We ran r²SCAN+rVV10 on the (100) surface of BaUO4 (space group Pbcm) and found that its surface energy γ is 1.0 J m⁻².
We ran HSE06 hybrid DFT on Al₃GaAs₂P₂ (space group C2) and found that its calculated VBM–CBM gap is 2.2 eV.
When a (011̄4)-oriented surface of sodium calcium silver telluride (NaCa₄Ag₂Te₆) (space group P3̄m1) is calculated with r2SCAN meta-GGA, the surface energy γ is 0.4 J m⁻².
When cobalt germanide (Co₂Ge) (space group I4/mmm) is calculated with r2SCAN meta-GGA, the E_form is 0.1 eV per atom.
When CaSr₂Li₂Na₂Si₂N₆ (space group Cm) (gap: HSE06, wavelength: 589, thickness: 500) is calculated with r²SCAN with independent particles and HSE06's gap, where absorption reaches 1 per μm (remark: by direct transitions alone, 0.31 eV above the indirect gap), the photon energy at α = 1 × 10⁴ cm⁻¹ is 3.55 eV.
We ran r2SCAN meta-GGA on a (0 0 1)-oriented surface of barium palladium silicide (BaPd₂Si₂) (space group I4/mmm) and found that its electron work function is 1.3 eV.
When Zn₂P₂S₆ (space group C2/c) is calculated with HSE06 hybrid DFT, the calculated VBM–CBM gap is 3.7 eV. In experiments on Zn2P2S6 (C2/m), the band gap is 3.5 eV.
We ran r2SCAN meta-GGA on A15 IrMo₃ and found that its theoretical density is 13.00 g/cm³, its ΔE vs. competing phases is 72 meV atom⁻¹, its cohesive energy is 6.08 eV per atom and its electronic density of states at the Fermi level N(E_F) is 1.09 per eV per atom.
When a (0 0 1)-oriented surface of Zr₄Pt₁₃Au₃ intermetallic (space group C2/m) is calculated with PET-MAD, on structures that it relaxed and DFT didn't (remark: on (001), O next to Au, H to Pt), the energy barrier for dissociating gaseous H₂O on the surface from a machine learning force field (MLFF), with structures optimised by the same model is 1.12 eV, the activation energy for H₂O* dissociation (ML potential energies and geometries) is 1.43 eV, the E_TS for H₂O dissociation (relaxed and evaluated with an ML potential) is 1.12 eV and the machine-learned force field (MLFF) energy of side-by-side H₂O dissociation products at MLFF-optimized geometries is 0.98 eV.
We ran r2SCAN meta-GGA on a (0 0 1)-oriented surface of erbium magnesium silicide (Er₄Mg₃Si₂) (space group P2/m) and found that its surface energy γ is 0.9 J m⁻².
When potassium cadmium hydride (K₂CdH₄) (space group Pnma) is calculated with G0W0 from r²SCAN, the offset of the lowest direct bandgap above the fundamental bandgap in one-shot GW before excitonic corrections is 0.03 eV.
When FeNi₂ intermetallic (space group P3̄m1) is calculated with r2SCAN meta-GGA, the theoretical density is 8.75 g/cm³, the ΔE vs. competing phases is 103 meV atom⁻¹, the cohesive energy is 4.68 eV per atom and the electronic density of states at the Fermi level N(E_F) is 0.79 per eV per atom. In experiments on FeNi2 (awaruite, Pm-3m), the density is 8.1 g/cm³ (natural mineral, specific gravity, minor Co, S and SiO2).
When Co5Al3 (space group P4/mmm) is calculated with r2SCAN meta-GGA, the total magnetic moment per atom is 0.7 μB/atom.
We ran r2SCAN meta-GGA on a (0001)-oriented surface of titanium tantalum vanadium sulfide (Ti₆TaV₇S₂₆) (space group P3̄) and found that its r2SCAN energy change on adsorption of H₂ without dissociation is -0.32 eV.
We ran r²SCAN, against HSE06's band edges on a lithium dopant on a zinc site in AlIn₇Zn₈S₁₆Cl₈ (space group P2) and found that its depth of the impurity acceptor level above the top of the valence band is 1.14 eV and its energy separation between the deepest defect level and the nearest band edge is 1.14 eV.
We ran r2SCAN meta-GGA on HP1-SiS₂ and found that its E_form is -0.8 eV per atom. When SiS2 (Ibam) is measured, the formation enthalpy is -250 kJ/mol, or -0.88 eV/atom (298 K, thermochemical tables).